Relaxed structures from a DFT study of interstitial Pd in HfSiO4 (I41/amd)

They can include metastable forms and reference structures, such as a clean host or a free molecule. Learned potentials proposed many of the starting structures, and made any amorphous part.

A periodic cell (Hf16O64PdSi16, charge -4), relaxed in r2SCAN with forces of up to 0.23 eV/Å left:
97
Lattice="6.5812 -6.5812 5.9708 6.5812 6.5812 5.9708 -6.5812 -6.5812 5.9708" pbc="T T T"
O 1.24 -1.694 2.644
O -1.181 -1.858 2.694
Si 0.039 -1.692 3.738
Hf 3.45 1.668 3.735
O 3.258 -2.819 4.107
O 3.281 -0.419 4.102
O 0.059 -0.437 4.772
O 0.066 -2.87 4.855
Hf 0.018 -4.954 5.242
Si 3.321 -1.616 5.195
O 2.083 -4.876 5.546
O 4.496 -4.678 5.528
O -2.062 -4.91 5.62
O 4.584 1.439 5.554
O 2.18 1.77 5.617
O -4.49 -4.914 5.672
O 4.569 -1.619 6.238
O 2.124 -1.57 6.299
O 4.144 3.588 6.524
Si -3.25 -4.921 6.722
Hf 0.058 -1.681 6.728
Hf 6.639 -1.667 6.705
Si 3.43 1.94 6.703
Hf 6.59 4.809 6.723
Si 3.162 -4.982 6.817
Pd 4.538 -6.745 6.888
O -0.173 -6.165 7.045
O 0.125 -3.74 7.13
O 6.616 -3.727 7.133
O 6.678 2.76 7.113
O 6.75 -6.158 7.191
O 6.609 0.347 7.178
O 3.295 -3.585 7.749
O 3.454 0.533 7.747
O -3.258 -6.154 7.774
O -3.193 -3.704 7.794
O 1.955 -5.656 7.931
O 2.824 2.729 8.081
Hf 3.223 -8.422 8.219
Hf -3.282 -8.23 8.197
Si 0.341 -5.003 8.202
Si 6.664 -4.916 8.247
Hf 3.351 -1.564 8.167
Si 6.603 1.581 8.22
O 1.171 -8.22 8.607
O 5.409 -1.665 8.598
O 7.83 -1.719 8.621
O -1.131 -1.613 8.603
O -1.241 -8.248 8.666
O 1.28 -1.649 8.653
O -1.043 -5.062 9.229
O 7.905 -4.889 9.299
O 7.81 1.609 9.285
O 5.372 1.685 9.275
O 5.476 -4.881 9.351
Hf 3.259 -4.919 9.556
O 1.178 -4.433 9.577
Si -0.007 -8.233 9.705
Si 6.614 -1.674 9.691
Si 0.049 -1.627 9.723
Hf 3.257 1.622 9.738
Hf 9.89 1.625 9.736
O 3.303 -7.008 10.052
O 3.402 -2.868 10.114
O 10.033 -2.824 10.083
O 9.854 -0.469 10.096
O 3.333 -0.441 10.11
O 3.323 -9.451 10.212
O 6.586 -0.429 10.721
O 0.06 -9.45 10.774
O 0.096 -7.023 10.778
O 6.58 -2.86 10.792
O 0.134 -0.404 10.774
O -0.145 -2.789 10.853
Hf -0.032 -11.526 11.195
Si 3.341 -8.173 11.203
Hf 0.042 -4.931 11.185
Hf 6.676 -4.928 11.201
Si 3.336 -1.67 11.184
Si 10.093 -1.683 11.382
O 2.136 -5.037 11.655
O 4.61 -4.964 11.661
O 2.105 -1.667 12.246
O 8.606 -1.717 12.235
O 2.127 -8.192 12.289
O 4.579 -8.16 12.258
O 4.532 -1.653 12.278
Si 3.367 -4.963 12.69
Hf 6.63 -1.622 12.665
O 6.7 -6.167 13.089
O 6.617 -3.73 13.131
O 3.351 -6.164 13.79
O 3.315 -3.725 13.755
Si 6.622 -4.965 14.183
Hf 3.342 -8.205 14.273
O 5.369 -4.971 15.213
O 7.743 -5.048 15.357

A periodic cell (Hf16O64PdSi16, charge -1, atomic moments summing to 0.8 μB), relaxed in r2SCAN with forces of up to 0.18 eV/Å left:
97
Lattice="6.5812 -6.5812 5.9708 6.5812 6.5812 5.9708 -6.5812 -6.5812 5.9708" pbc="T T T"
O -1.209 -1.639 2.638
O 1.219 -1.904 2.696
Si -0.005 -1.683 3.734
Hf 3.325 1.672 3.732
O 3.324 -2.848 4.155
O 3.269 -0.42 4.151
O 0.042 -0.429 4.772
O -0.064 -2.862 4.85
Hf -0.039 -4.926 5.239
Si 3.29 -1.631 5.233
O -4.479 -4.675 5.5
O -2.102 -4.915 5.611
O 2.037 -4.922 5.644
O 4.439 -4.839 5.56
O 4.506 1.634 5.639
O 2.076 1.635 5.675
O 2.071 -1.653 6.305
O 4.51 -1.615 6.306
Si -3.333 -4.923 6.717
Si 3.279 -4.913 6.696
Hf -0.006 -1.635 6.709
Hf 6.589 -1.647 6.723
Si 3.298 1.643 6.729
Hf 6.499 4.883 6.674
O 6.063 -6.038 7.034
O -0.014 -3.705 7.144
O 6.601 -3.679 7.131
O 6.596 0.418 7.139
O 6.525 2.829 7.104
O 0.008 -6.136 7.153
Pd -4.935 -6.544 7.455
O 3.283 -6.136 7.771
O -3.309 -3.678 7.795
O 3.306 -3.705 7.782
O 3.305 0.428 7.809
O 3.301 2.874 7.791
O -2.774 -6.036 7.893
Hf 3.3 -8.206 8.206
Si 0.013 -4.913 8.229
Si 6.625 -4.925 8.208
Hf 3.297 -1.636 8.215
Si 6.574 1.638 8.21
Hf -3.209 -8.28 8.252
O -1.17 -8.235 8.629
O 1.246 -8.214 8.632
O 1.219 -1.653 8.62
O -1.219 -1.615 8.619
O 5.365 -1.618 8.625
O 7.798 -1.627 8.643
O 1.255 -4.922 9.28
O 5.395 -4.916 9.314
O 5.361 1.647 9.287
O 7.79 1.666 9.285
O -1.148 -4.839 9.365
O 7.771 -4.681 9.425
Si 0.035 -8.214 9.709
Hf 3.331 -4.926 9.687
Si 0 -1.631 9.692
Si 6.573 -1.623 9.712
Hf 3.28 1.682 9.711
Hf 9.857 1.656 9.697
O 3.342 -9.386 10.07
O 3.301 -6.979 10.112
O 3.356 -2.861 10.074
O 9.884 -2.842 10.115
O 9.856 -0.412 10.12
O 3.249 -0.428 10.153
O -0.013 -9.424 10.78
O 0.016 -6.993 10.776
O -0.035 -2.848 10.77
O 6.531 -2.805 10.825
O 0.02 -0.421 10.775
O 6.57 -0.399 10.784
Hf -0.034 -11.49 11.192
Si 3.299 -8.204 11.183
Hf 0.018 -4.926 11.197
Hf 6.591 -4.9 11.186
Si 3.295 -1.683 11.191
Si 9.836 -1.632 11.186
O 2.082 -4.914 11.612
O 4.511 -4.933 11.609
O 2.071 -1.907 12.228
O 2.074 -8.209 12.252
O 4.507 -8.201 12.269
O 11.041 -1.655 12.267
O 4.499 -1.637 12.287
O 8.626 -1.633 12.264
Si 3.299 -4.943 12.686
Hf 6.572 -1.626 12.692
O 6.568 -6.153 13.087
O 6.572 -3.707 13.105
O 3.275 -6.164 13.757
O 3.347 -3.752 13.792
Hf 3.283 -8.227 14.171
Si 6.574 -4.938 14.166
O 7.797 -4.947 15.221
O 5.367 -4.948 15.256

A periodic cell (Hf42O168PdSi42, charge +2), relaxed in r2SCAN:
253
Lattice="-13.1625 0 5.9708 -6.5812 -13.1625 0 3.2906 3.2906 14.927" pbc="T T T"
O -4.506 -8.22 0.322
Si -3.296 -4.915 0.738
O -6.67 -10.267 1.093
O -6.85 -12.736 1.246
O -9.852 -12.724 1.823
O -3.292 -6.132 1.818
O -3.299 -3.705 1.826
Si -6.767 -11.379 2.23
Si -6.588 -4.917 2.244
Hf -3.334 -1.641 2.25
O -5.363 -8.237 2.634
O -1.235 -1.704 2.646
O -7.793 -8.236 2.651
O -5.384 -1.632 2.659
O -11.95 -11.52 3.306
O -7.804 -4.922 3.324
O -5.37 -4.93 3.321
O -7.83 -11.404 3.399
Hf -9.916 -11.503 3.743
Si -6.571 -8.237 3.727
Hf -9.877 -4.933 3.737
Hf -3.297 -4.92 3.733
Si -6.601 -1.645 3.736
O -9.885 -9.442 4.141
O -9.873 -7.006 4.143
O -3.3 -6.999 4.134
O -3.301 -2.85 4.145
O -3.285 -0.418 4.142
O -9.934 -2.837 4.186
O 0.014 -0.419 4.744
O -6.529 -9.48 4.785
O -13.145 -9.448 4.802
O -13.162 -7.023 4.802
O -6.58 -7.027 4.81
O -6.586 -2.861 4.816
O -6.6 -0.43 4.818
Hf -13.131 -11.515 5.203
Si -9.872 -8.226 5.221
Hf -13.173 -4.98 5.202
Hf -6.581 -4.941 5.223
Si -9.854 -1.603 5.23
Si -3.284 -1.635 5.225
Hf -6.621 -11.533 5.29
O -11.083 -11.521 5.638
O -17.614 -11.399 5.607
O -15.174 -11.413 5.571
O -11.1 -4.946 5.644
O -8.66 -4.947 5.634
O -4.511 -4.93 5.633
O -2.079 -4.933 5.632
O -8.66 -11.53 5.666
O -15.237 -8.22 6.294
O -11.085 -8.232 6.304
O -8.647 -8.246 6.291
O -4.513 -8.214 6.3
O -8.666 -1.698 6.331
O -4.501 -1.636 6.3
O -2.065 -1.627 6.299
O -11.106 -1.487 6.34
Si -9.88 -11.526 6.735
Si -16.34 -11.369 6.654
Hf -13.156 -8.243 6.713
Hf -6.582 -8.221 6.718
Si -9.874 -4.98 6.708
Si -3.294 -4.931 6.713
Hf -13.3 -1.794 6.704
Hf -6.551 -1.655 6.713
O -13.15 -10.31 7.13
O -6.578 -10.315 7.127
O -13.164 -6.184 7.126
O -6.587 -6.155 7.125
O -13.191 -3.781 7.106
O -6.581 -3.723 7.128
O -6.586 0.421 7.135
O 0.008 0.428 7.122
Pd -11.482 0.227 7.567
O -9.551 0.476 7.736
O -16.387 -10.26 7.816
O -9.876 -10.307 7.802
O -9.871 -6.179 7.797
O -3.295 -6.147 7.79
O -9.872 -3.762 7.795
O -3.287 -3.714 7.792
O -3.296 0.421 7.805
Si -13.131 -11.523 8.209
Hf -16.447 -8.174 8.203
Hf -9.874 -8.246 8.208
Hf -3.297 -8.216 8.197
Si -13.167 -4.983 8.215
Si -6.584 -4.941 8.208
Hf -3.275 -1.646 8.214
Si 0.003 1.639 8.221
Hf -9.759 -1.797 8.274
O -14.381 -8.231 8.622
O -11.946 -8.24 8.623
O -7.8 -8.236 8.616
O -5.37 -8.227 8.615
O -11.957 -1.872 8.643
O -7.755 -1.679 8.637
O -5.342 -1.645 8.62
O -1.203 -1.64 8.616
O -18.499 -11.557 9.039
O -14.341 -11.5 9.31
O -11.927 -11.525 9.294
O -11.945 -4.95 9.284
O -14.383 -4.946 9.287
O -7.804 -4.938 9.285
O -5.368 -4.937 9.286
O -1.216 1.639 9.289
O 1.218 1.643 9.295
Hf -16.343 -11.459 9.741
Si -13.163 -8.235 9.7
Si -6.585 -8.227 9.697
Hf -9.871 -4.985 9.721
Hf -3.292 -4.925 9.692
Si -13.18 -1.703 9.706
Si -6.535 -1.65 9.718
Si 0.012 -1.638 9.698
Hf -3.283 1.639 9.709
O -9.871 -9.453 10.117
O -16.456 -9.43 10.123
O -9.875 -7.026 10.116
O -3.293 -7.001 10.104
O -9.816 -2.877 10.131
O -3.285 -2.855 10.113
O -9.875 -0.438 10.065
O -3.281 -0.427 10.118
O -13.164 -9.449 10.783
O -6.582 -9.441 10.781
O -13.165 -7.018 10.779
O -6.586 -7.012 10.779
O -13.204 -2.875 10.821
O -6.561 -2.862 10.792
O -6.567 -0.424 10.78
O 0.011 -0.421 10.777
Si -16.458 -8.204 11.196
Si -9.88 -8.24 11.197
Si -3.292 -8.22 11.169
Hf -13.169 -4.953 11.202
Hf -6.579 -4.935 11.192
Si -9.865 -1.631 11.191
Si -3.287 -1.642 11.197
Hf -6.547 1.648 11.212
Hf -0.002 1.649 11.198
O -17.671 -11.521 11.543
O -15.246 -11.511 11.601
O -8.656 -4.951 11.605
O -11.087 -4.936 11.601
O -4.508 -4.916 11.597
O -2.071 -4.912 11.595
O -4.5 1.646 11.611
O -2.071 1.651 11.611
O 2.073 1.666 11.624
O -11.094 -1.64 12.248
O -15.241 -8.216 12.269
O -11.096 -8.23 12.274
O -8.664 -8.227 12.274
O -4.505 -8.216 12.263
O -8.652 -1.613 12.268
O -4.505 -1.636 12.277
O -2.073 -1.636 12.276
Si -16.48 -11.514 12.676
Hf -13.166 -8.227 12.683
Hf -6.607 -8.218 12.675
Si -9.872 -4.933 12.686
Si -3.288 -4.9 12.666
Hf -13.16 -1.669 12.692
Hf -6.574 -1.643 12.694
Hf -0.006 -1.638 12.68
Si -3.286 1.654 12.692
O -13.17 -10.301 13.1
O -6.595 -10.291 13.103
O -13.164 -6.154 13.096
O -6.575 -6.148 13.098
O -13.156 -3.725 13.107
O -6.588 -3.714 13.098
O -6.587 0.435 13.099
O -0.021 0.436 13.095
O -16.482 -10.296 13.748
O -3.291 -6.126 13.735
O -9.881 -10.292 13.767
O -9.877 -6.146 13.765
O -9.869 -3.709 13.756
O -3.289 -3.699 13.764
O -9.899 0.433 13.751
O -3.295 0.439 13.771
Hf -3.334 -8.167 14.094
Hf -9.881 -8.219 14.175
Si -13.161 -4.942 14.183
Si -6.582 -4.929 14.176
Hf -9.866 -1.642 14.176
Hf -3.292 -1.622 14.178
Si -6.595 1.648 14.182
Si -0.051 1.651 14.169
O -14.388 -8.229 14.582
O -11.952 -8.226 14.588
O -7.804 -8.223 14.587
O -5.372 -8.22 14.573
O -11.939 -1.64 14.582
O -7.797 -1.63 14.596
O -5.367 -1.63 14.599
O -1.222 -1.627 14.591
O -14.379 -4.937 15.257
O -11.944 -4.937 15.259
O -7.795 -4.932 15.259
O -5.363 -4.917 15.255
O -7.813 1.648 15.261
O 1.169 1.622 15.253
O -5.383 1.651 15.267
O -1.245 1.66 15.265
Si -13.172 -8.225 15.658
Si -6.59 -8.22 15.662
Hf -9.869 -4.929 15.666
Hf -3.295 -4.876 15.653
Si -6.583 -1.631 15.679
Hf -9.878 1.651 15.672
Hf -3.315 1.655 15.672
O -16.459 -9.441 16.072
O -9.874 -9.441 16.076
O -9.864 -7.004 16.073
O -9.869 -2.852 16.078
O -3.295 -2.842 16.089
O -9.87 -0.416 16.086
O -3.298 -0.413 16.091
O -13.178 -9.435 16.748
O -13.173 -7.007 16.739
O -6.57 -7.008 16.747
O -13.156 -2.853 16.747
O -6.582 -2.848 16.758
O -6.59 -0.417 16.77
Si -9.873 -8.221 17.144
Hf -13.159 -4.919 17.154
Hf -6.583 -4.923 17.16
Si -9.872 -1.638 17.16
Hf -6.594 1.656 17.167
O -11.084 -4.936 17.569
O -8.651 -4.936 17.569
O -4.531 1.645 17.591
O -8.657 1.676 17.598
O -15.25 -8.225 18.239
O -11.084 -8.223 18.218
O -11.087 -1.642 18.243
O -8.66 -1.641 18.248
Hf -13.145 -8.187 18.61
Si -9.867 -4.945 18.645
Si -9.874 1.672 18.672
O -13.157 -6.124 19.045
O -13.162 -3.698 19.064
O -6.552 2.909 19.098
O -9.88 0.436 19.749
O -9.876 2.873 19.784
Si -13.161 -4.915 20.136
O -11.949 -1.633 20.558

A periodic cell (Hf42O168PdSi42, charge +4), relaxed in r2SCAN with forces of up to 0.11 eV/Å left:
253
Lattice="-13.1625 0 5.9708 -6.5812 -13.1625 0 3.2906 3.2906 14.927" pbc="T T T"
O -4.507 -8.263 0.347
Si -3.288 -4.92 0.742
O -6.752 -10.279 1.086
O -6.867 -12.762 1.212
O -9.846 -12.739 1.822
O -3.285 -6.136 1.823
O -3.297 -3.706 1.828
Si -6.795 -11.386 2.215
Si -6.585 -4.917 2.251
Hf -3.362 -1.651 2.26
O -5.366 -8.262 2.639
O -1.202 -1.691 2.617
O -7.797 -8.238 2.661
O -5.393 -1.633 2.667
O -11.942 -11.532 3.311
O -7.8 -4.924 3.332
O -5.364 -4.931 3.326
O -7.8 -11.424 3.421
Hf -9.911 -11.506 3.743
Si -6.574 -8.242 3.734
Hf -9.872 -4.947 3.741
Hf -3.291 -4.923 3.741
Si -6.613 -1.649 3.738
O -9.886 -9.453 4.146
O -9.876 -7.014 4.148
O -3.303 -7.002 4.135
O -3.288 -2.847 4.137
O -3.265 -0.422 4.139
O -9.937 -2.833 4.193
O -13.153 -9.469 4.804
O -6.523 -9.494 4.784
O -13.166 -7.043 4.805
O -6.58 -7.032 4.818
O -6.582 -2.859 4.823
O -6.607 -0.431 4.819
O -0.022 -0.357 4.775
Hf -13.129 -11.521 5.208
Si -9.873 -8.235 5.225
Hf -13.164 -5.01 5.192
Hf -6.577 -4.947 5.224
Si -9.835 -1.595 5.218
Si -3.257 -1.638 5.224
Hf -6.66 -11.501 5.361
O -15.238 -11.429 5.534
O -11.098 -11.537 5.641
O -11.098 -4.95 5.646
O -8.658 -4.941 5.641
O -4.503 -4.932 5.637
O -2.071 -4.924 5.628
O -8.685 -11.522 5.673
O -17.746 -11.661 6.06
O -8.647 -8.254 6.293
O -15.241 -8.245 6.295
O -11.088 -8.24 6.305
O -4.521 -8.206 6.312
O -8.668 -1.695 6.341
O -4.478 -1.634 6.293
O -2.033 -1.646 6.289
O -11.148 -1.489 6.296
Hf -13.401 -1.829 6.616
Si -9.9 -11.533 6.746
Si -16.241 -11.389 6.74
Hf -13.16 -8.249 6.718
Hf -6.581 -8.203 6.734
Si -9.874 -4.983 6.712
Si -3.283 -4.933 6.717
Hf -6.508 -1.665 6.7
O -13.179 -10.328 7.13
O -13.168 -6.177 7.118
O -6.586 -6.146 7.129
O -13.144 -3.751 7.133
O -6.568 -3.718 7.131
O -6.612 0.412 7.135
O -0.002 0.436 7.149
O -6.596 -10.305 7.151
Pd -11.518 0.123 7.463
O -9.588 0.398 7.744
O -9.892 -10.315 7.807
O -9.867 -6.179 7.802
O -3.289 -6.149 7.798
O -9.89 -3.749 7.793
O -3.281 -3.714 7.793
O -3.295 0.41 7.807
O -16.284 -10.282 7.87
Si -13.13 -11.535 8.216
Hf -9.874 -8.256 8.208
Hf -16.445 -8.169 8.213
Hf -3.295 -8.217 8.208
Si -13.159 -4.983 8.214
Si -6.576 -4.934 8.216
Hf -3.243 -1.654 8.223
Si -0.005 1.646 8.245
Hf -9.63 -1.828 8.315
O -14.384 -8.224 8.622
O -11.951 -8.244 8.617
O -7.798 -8.228 8.618
O -5.365 -8.219 8.631
O -7.693 -1.691 8.65
O -5.304 -1.642 8.616
O -1.184 -1.649 8.618
O -11.885 -1.489 8.632
O -18.453 -11.66 8.867
O -14.346 -11.541 9.315
O -11.928 -11.532 9.293
O -11.935 -4.952 9.278
O -14.376 -4.939 9.284
O -7.803 -4.921 9.285
O -5.362 -4.944 9.294
O -1.222 1.639 9.307
O 1.212 1.652 9.306
Si -13.164 -8.235 9.699
Si -6.586 -8.227 9.704
Hf -9.865 -5.008 9.729
Hf -3.285 -4.934 9.697
Si -6.469 -1.653 9.737
Si -13.198 -1.594 9.71
Si 0.026 -1.642 9.706
Hf -3.284 1.63 9.718
Hf -16.322 -11.455 9.797
O -9.876 -9.461 10.113
O -16.476 -9.433 10.138
O -9.878 -7.036 10.113
O -3.248 -7.008 10.13
O -9.82 -2.871 10.131
O -3.273 -2.865 10.118
O -9.823 -0.435 10.079
O -3.267 -0.436 10.125
O -13.096 -2.832 10.734
O -13.174 -9.454 10.777
O -6.59 -9.441 10.786
O -13.163 -7.012 10.773
O -6.596 -7.012 10.786
O -6.528 -2.867 10.8
O -6.54 -0.426 10.789
O 0.018 -0.43 10.785
Si -9.891 -8.252 11.192
Si -16.47 -8.2 11.207
Si -3.255 -8.226 11.198
Hf -13.158 -4.946 11.186
Hf -6.57 -4.939 11.203
Si -3.274 -1.652 11.203
Si -9.848 -1.626 11.207
Hf -6.54 1.643 11.225
Hf -0.011 1.642 11.2
O -17.684 -11.524 11.533
O -15.252 -11.501 11.621
O -8.653 -4.956 11.604
O -11.08 -4.938 11.594
O -4.499 -4.931 11.608
O -2.063 -4.919 11.598
O -4.504 1.638 11.61
O -2.079 1.645 11.617
O 2.063 1.662 11.614
O -11.084 -1.62 12.249
O -15.247 -8.216 12.269
O -11.106 -8.235 12.264
O -8.677 -8.233 12.273
O -4.503 -8.214 12.263
O -2.063 -1.655 12.285
O -8.637 -1.627 12.278
O -4.491 -1.647 12.285
Si -16.499 -11.512 12.687
Hf -13.174 -8.224 12.672
Hf -6.637 -8.225 12.659
Si -9.87 -4.935 12.686
Si -3.278 -4.91 12.674
Hf -13.134 -1.66 12.706
Hf -6.562 -1.65 12.709
Hf 0 -1.656 12.687
Si -3.294 1.646 12.694
O -13.171 -10.302 13.099
O -6.619 -10.297 13.102
O -6.575 -6.162 13.106
O -13.163 -6.147 13.084
O -13.153 -3.717 13.075
O -6.586 -3.723 13.103
O -6.589 0.432 13.101
O -0.047 0.422 13.094
O -3.272 -6.144 13.742
O -16.504 -10.294 13.757
O -9.897 -10.301 13.767
O -9.879 -6.149 13.763
O -9.867 -3.71 13.754
O -3.279 -3.714 13.778
O -9.91 0.433 13.756
O -3.301 0.432 13.775
Hf -3.429 -8.164 14.087
Hf -9.893 -8.224 14.164
Si -13.158 -4.933 14.165
Si -6.584 -4.938 14.181
Hf -9.852 -1.644 14.186
Hf -3.286 -1.628 14.184
Si -6.606 1.646 14.179
Si -0.109 1.639 14.155
O -14.387 -8.229 14.571
O -11.951 -8.225 14.574
O -7.824 -8.233 14.588
O -5.405 -8.245 14.568
O -11.929 -1.648 14.584
O -7.79 -1.637 14.605
O -5.359 -1.64 14.605
O -1.212 -1.648 14.595
O -14.371 -4.926 15.249
O -11.946 -4.927 15.25
O 1.115 1.604 15.24
O -7.796 -4.94 15.264
O -5.364 -4.925 15.259
O -7.82 1.644 15.263
O -5.398 1.642 15.27
O -1.276 1.656 15.273
Si -13.17 -8.228 15.632
Si -6.622 -8.231 15.667
Hf -9.872 -4.936 15.662
Hf -3.304 -4.874 15.668
Si -6.576 -1.641 15.686
Hf -9.889 1.648 15.674
Hf -3.338 1.648 15.669
O -9.874 -9.451 16.075
O -16.423 -9.443 16.099
O -9.857 -7.011 16.07
O -9.866 -2.862 16.08
O -3.288 -2.847 16.1
O -9.866 -0.421 16.092
O -3.295 -0.415 16.096
O -13.169 -9.438 16.73
O -13.16 -7.017 16.728
O -6.571 -7.023 16.752
O -13.148 -2.86 16.754
O -6.575 -2.857 16.767
O -6.585 -0.426 16.777
Si -9.85 -8.229 17.132
Hf -13.166 -4.913 17.141
Hf -6.588 -4.93 17.162
Si -9.869 -1.648 17.16
Hf -6.606 1.631 17.15
O -11.102 -4.969 17.58
O -8.659 -4.948 17.573
O -4.546 1.643 17.598
O -8.656 1.67 17.604
O -11.064 -8.23 18.207
O -11.082 -1.667 18.246
O -15.231 -8.238 18.321
O -8.659 -1.653 18.253
Hf -13.089 -8.211 18.518
Si -9.876 -4.965 18.646
Si -9.887 1.663 18.653
O -13.226 -6.207 19.098
O -13.163 -3.744 19.066
O -6.558 2.931 19.107
O -9.916 0.417 19.725
O -9.918 2.854 19.78
Si -13.174 -4.954 20.147
O -11.936 -1.631 20.568
